DFT results

K2FeC4O4 [Fddd] / r²SCAN / K$_{0}$: 23 GPa
Ta$_{4}$NbW [P4/mmm] / r²SCAN / K$_{0}$: 212 GPa
HoCoC$_{2}$ [Amm2] / r²SCAN / K$_{0}$: 186 GPa
CaRhGe [P4/nmm] / r²SCAN / K$_{0}$: 75 GPa
Ti$_{2}$Ge [Pnma] / r²SCAN / K$_{0}$: 130 GPa
α-manganese arsenide [P6$_{3}$/mmc] / r²SCAN / K$_{0}$: 70 GPa [observed: bulk modulus = 28.8 GPa (single crystal, Reuss value from compliances measured by Dörfler and Bärner)]
C16H18Cs2N4O12V2 [P-1] / r²SCAN+rVV10 / K$_{0}$: 19 GPa
C6H20I4N2O2Pb [P21/c] / r²SCAN+rVV10 / K$_{0}$: 17 GPa
KSn$_{2}$Se$_{4}$ [Cm] / r²SCAN+rVV10 / K$_{0}$: 20 GPa
Y$_{4}$Ni$_{3}$Al$_{16}$ [P4/mmm] / r²SCAN / K$_{0}$: 97 GPa
Sc2Ag [Pnma] / r²SCAN / K$_{0}$: 75 GPa
Sc$_{3}$InSe [P2$_{1}$/m] / r²SCAN / K$_{0}$: 73 GPa
Ti$_{2}$Pd$_{3}$Pt [Cmmm] / r²SCAN / K$_{0}$: 194 GPa
La2RhIr3Si4 [P-4m2] / r²SCAN / K$_{0}$: 149 GPa
Ag6TaNbS8 [P-4m2] / r²SCAN+rVV10 / K$_{0}$: 26 GPa
CaY$_{2}$Ag$_{6}$ [P6/mmm] / r²SCAN / K$_{0}$: 65 GPa
BaCa$_{2}$Ag$_{2}$ [Cmc2$_{1}$] / r²SCAN / K$_{0}$: 26 GPa
C$_{10}$H$_{22}$O$_{4}$ [P2$_{1}$/c] / r²SCAN+rVV10 / K$_{0}$: 17 GPa
Zr$_{6}$AuSn$_{2}$ [P$\bar{6}$2m] / r²SCAN / K$_{0}$: 117 GPa
LaRuPN [P4/nmm] / r²SCAN / K$_{0}$: 177 GPa
LaSc$_{5}$Rh$_{4}$ [P4/mmm] / r²SCAN / K$_{0}$: 91 GPa
Y$_{4}$SiTe$_{2}$Se [P2/m] / r²SCAN+rVV10 / K$_{0}$: 71 GPa
MgCdSeS [P3m1] / r²SCAN+rVV10 / K$_{0}$: 56 GPa
InTiTaO$_{6}$ [P$\bar{3}$1c] / r²SCAN / K$_{0}$: 185 GPa
Na5Cr3F14 [P21/c] / r²SCAN+U / K$_{0}$: 47 GPa
TiNbMo$_{6}$ [P4/mmm] / r²SCAN / K$_{0}$: 240 GPa
MgZrNi$_{2}$ [Fm$\bar{3}$m] / r²SCAN / K$_{0}$: 128 GPa
CrPd$_{6}$Pt [P4/mmm] / r²SCAN / K$_{0}$: 187 GPa
Gd$_{16}$Ir$_{4}$In$_{4}$O [F$\bar{4}$3m] / r²SCAN / K$_{0}$: 69 GPa
Mg$_{2}$IrZn$_{3}$ [R$\bar{3}$m] / r²SCAN / K$_{0}$: 112 GPa
SrCaMgAsP [Cmc2$_{1}$] / r²SCAN+rVV10 / K$_{0}$: 48 GPa
YZrAu$_{4}$ [P4/mmm] / r²SCAN / K$_{0}$: 134 GPa